Calculated properties

HSE06@PBE predicts that ordered Mg0.5Zn0.5O (space group Amm2) has a calculated lowest direct bandgap of 4.684 eV. As measured, Mg0.5Zn0.5O (alloy, P63mc) has a band gap of 4.5 eV (film).
PBE predicts that ordered Mo0.5W0.5Se2 (space group P-3m1) (+2.4% [11-20] uniaxial strain, lateral dimensions fixed) has a directionally averaged hole effective mass (harmonic mean) of 0.871 m0.
PBE predicts that cadmium metavanadate (CdV2O6) (space group C2/m) has a mean bond length between the Cd site and its 6 nearest neighbours of 2.317 Å.
r2SCAN predicts that HfSi2 (space group I4/mmm) (remark: without LO-TO splitting) has a highest Γ-point phonon frequency of 292 cm-1.
PET-MAD-S 1.6 (machine-learned potential) gives A15 PdV3 an atomic volume of 14 A^3/atom. In experiments on it, the volume is 13.96 Å³/atom (diffraction).
r2SCAN predicts that Rb3Sb (space group Fm-3m) (in the SbK3 lattice) has an average nearest-neighbor distance ⟨dNN⟩ of 3.663 Å and a mean bond length between the Rb site and its 8 nearest neighbours of 3.663 Å.
PBEsol gives HfSiO4 (space group F-43m) (at 1.5 GPa) (remark: doubtful; without LO-TO splitting) a highest Γ-point phonon frequency of 1092 cm-1. Experimentally, HfSiO4 (I41/amd) at ambient pressure has a highest zone-centre phonon of 1022 cm⁻¹ (powder, Raman spectroscopy).
r2SCAN gives Be2CoFO3 (space group R-3c) a largest atomic spin magnetic moment of 2.950 μB.
PBE gives HfMn2O9Sr3 (space group P4/mmm) (in the Sr3HfTi2O9 lattice) (remark: doubtful) a DOS near EF (about ±0.4 eV) of 0.226 states/eV per atom and an electron spin polarization in an energy window around EF of 55.59 %.
PET-OMat-S (machine-learned potential) gives CGe2Sn3 (space group P3m1) a lowest zone-center optical phonon frequency (negative if imaginary) of 35.09 cm-1.
rev-vdW-DF2 predicts that ordered Zr1.5Ti0.5N (space group Pm) ((010) in-plane biaxial strain of +2.4%, no out-of-plane cell relaxation) has a DOS near EF (about ±0.4 eV) of 0.547 states/eV per atom.
PBE gives CrFePtNi (space group P4mm) a total magnetic moment per atom of 0.9 Bohr magnetons per atom.
MACE-MPA-0 (machine-learned potential) gives InGaSe3 (space group R32) a Voigt–Reuss–Hill shear modulus of 6.59 GPa, an isotropic Young's modulus in the Voigt–Reuss–Hill (VRH) scheme of 19.06 GPa, a stiffness matrix element C11 of 84.47 GPa, a stiffness matrix element C12 of 67.06 GPa, a stiffness matrix element C13 of 36.43 GPa and a stiffness matrix element C33 of 83.92 GPa.
HSE06@PBE predicts that ordered Cd0.5Zn0.5Se (space group P3m1) has a calculated band gap Eg of 1.4 eV. When Cd0.5Zn0.5Se (alloy, F-43m) is measured, the band gap is 2.1 eV (experimental value quoted from Adachi's 2009 compilation).
r2SCAN predicts that PbZrO2Se (space group P4/mmm) (at 12 GPa) has a directionally averaged hole effective mass (harmonic mean) of 0.165 m0.
rev-vdW-DF2 gives tungsten disulfide (WS2) (space group P63/mmc) (in the WSe2 lattice) a K0 of 27 GPa. Experiment gives unstrained WS2 (P63/mmc) a bulk modulus of 61 GPa.